HSE06 gives tetragonal Ba2HfReO6 (#123) an atomic volume of 13.8 A^3/atom.
r2SCAN predicts that CaTe2O5 (P21/c) has an atomic volume of 17.1 A^3/atom. As measured, it has a volume of 16.87 Å³/atom (293 K, diffraction).
r²SCAN+D4 gives FeOCl-type TiNBr an atomic volume of 18.4 A^3/atom. Experimentally, it has a volume of 18.26 Å³/atom (diffraction).
r²SCAN+rVV10 predicts that rhombohedral CaTi(BO3)2 (#148) has an atomic volume of 10.3 A^3/atom.
r²SCAN+rVV10 gives orthorhombic K3Au3Bi2 (#59) an atomic volume of 33.2 A^3/atom.
r²SCAN+rVV10 gives orthorhombic Li(NH3)Cl (#31) an atomic volume of 11.9 A^3/atom.
r²SCAN+rVV10 gives monoclinic RuBi4Br2 (#12) an atomic volume of 31.4 A^3/atom.
r²SCANh gives tetragonal Rb4WO5 (#79) an atomic volume of 20.0 A^3/atom.